Calculated properties

Crystal	Symmetry	Case	Functional	Remark	Result	measured
PdCo$_2$Ge	Fm$\bar{3}$m, #225	-	SevenNet-l3i5 (machine-learned potential)	-	elastic stiffness coefficient c$_{11}$ 221.2 GPa; elastic stiffness coefficient c$_{12}$ 225.1 GPa; elastic stiffness coefficient c$_{44}$ 42.08 GPa	-
SnTiBa$_2$O$_6$	P4mm, #99	(001) plane strained biaxially by -2%	PBE	doubtful	energy relative to the unstrained structure 10.56 meV atom⁻¹	-
GaIn$_4$P$_3$Sb$_2$	R3m, #160	(0001) plane strained biaxially by -0.75%	PBE	-	calculated energy band gap 0.00 eV	-
TiZrSn$_2$O$_6$	Amm2, #38	-	PBE	-	lattice parameter a 3.934 Å; lattice parameter b 7.882 Å; lattice parameter c 9.389 Å; D$_{calc}$ 5.389 g/cc; average nearest-neighbor distance ⟨d$_{NN}$⟩ 2.000 Å; minimum nearest-neighbour distance for Sn 2.321 Å	-
B11 AgZr	-	-	PBEsol	-	DOS near E$_F$ (about ±0.2 eV) 0.560 states/eV per atom; average v$_F$ 4.784 10⁵ m/s	-
orthorhombic NiSi	Pnma, #62	(100) plane strained biaxially by -1%	GFN1-xTB (tight binding)	doubtful: it relaxed to a cell whose proportions differ from the given one's by over 8%	energy relative to the unstrained structure 0.791 meV atom⁻¹; mean biaxial stress (tension positive) -1.192 GPa	-
Nb$_2$LiNaO$_6$	R3, #146	-	PBE+D2	-	calculated lowest direct bandgap 3.286 eV	-
MnFe2Pd2Ni7	P4mm	+2% biaxial strain in the (001) plane	PBEsol	-	DOS near E$_F$ (about ±0.4 eV) 0.824 states/eV per atom; DOS spin polarization near E$_F$ -42.62 %; largest single-site spin moment (m$_{max}$) 3.496 Bohr magnetons; energy relative to the unstrained structure 6.440 meV atom⁻¹; mean biaxial stress (tension positive) 4.297 GPa	-
Bi$_2$Au$_4$Ba	R$\bar{3}$m, #166	-	PBE	-	lattice parameter a 4.931 Å; lattice parameter c 28.01 Å; D$_{calc}$ 11.35 g/cc; average nearest-neighbor distance ⟨d$_{NN}$⟩ 2.975 Å; shortest center-to-vertex distance in the Bi coordination polyhedron 2.867 Å; longest Bi bond length in the first coordination shell 3.034 Å	-
ZrHfO$_4$	Cmmm, #65	-	PBE	-	enthalpy of formation -3.43 eV/atom	-
Al$_2$InSc$_2$N$_5$	Immm, #71	-	r²SCAN+rVV10	-	calculated energy band gap 1.81 eV	-
ZnSiO$_3$	R32, #155	-	PBEsol	-	electron effective mass m* 0.32 m₀	-
VTa$_3$O$_{10}$	Pm, #6	-	PBE	doubtful	electron effective mass m* 2.90 m₀	-
CoRhRuTa	Pmmm, #47	-	r²SCAN	-	calculated energy band gap 0.00 eV	-
MoSTe	R3m	-	r²SCAN+rVV10	doubtful: it includes the strain energy of another functional's geometry	enthalpy of formation -0.61 eV/atom	-
CuNaSe	P4/nmm, #129	-	PBE	-	lattice parameter a 4.106 Å; lattice parameter c 6.898 Å; D$_{calc}$ 4.727 g/cc; average nearest-neighbor distance ⟨d$_{NN}$⟩ 2.712 Å; shortest center-to-vertex distance in the Se coordination polyhedron 2.564 Å; longest Se bond length in the first coordination shell 2.564 Å	a = 4.1, c = 6.82 Å (diffraction)
Cd$_5$SeTe$_4$	I4/mmm, #139	-	r²SCAN	-	DOS near E$_F$ (about ±0.2 eV) 0.350 states/eV per atom	-
Zr5CuPb3	P63/mcm	at 1 GPa	PBE	-	volume strain ε$_V$ -0.954 %	-
B2 RuTi	Pm$\bar{3}$m, #221	under an applied pressure of 4 GPa	PBEsol+SOC	-	DOS near E$_F$ (about ±0.2 eV) 0.260 states/eV per atom; average v$_F$ 7.015 10⁵ m/s	-
In$_6$As$_5$Sb	P3m1, #156	(11$\bar{2}$0) plane strained biaxially by -3%	PBEsol	-	energy relative to the unstrained structure 16.44 meV atom⁻¹; mean biaxial stress (tension positive) -3.076 GPa	-
MoZrN$_2$	C2/m, #12	(001) plane strained biaxially by -1.6%	PET-MAD-S 1.6 (machine-learned potential)	-	energy relative to the unstrained structure 6.891 meV atom⁻¹; mean biaxial stress (tension positive) -6.322 GPa	-
PdMn$_8$Si$_2$Sb$_4$	I$\bar{4}$2m, #121	-	PBE	-	enthalpy of formation -0.11 eV/atom	-
Fe$_2$Mn	C2/m, #12	uniaxial [100] strain of -1.5%	PBEsol	doubtful	lattice parameter a 4.207 Å; lattice parameter b 2.439 Å; lattice parameter c 6.012 Å; D$_{calc}$ 8.972 g/cc; average nearest-neighbor distance ⟨d$_{NN}$⟩ 2.419 Å; shortest center-to-vertex distance in the Mn coordination polyhedron 2.431 Å	-
La2PtVO6	P4/mmm	-	PBE	doubtful: it includes the strain energy of another functional's geometry	enthalpy of formation -2.30 eV/atom	-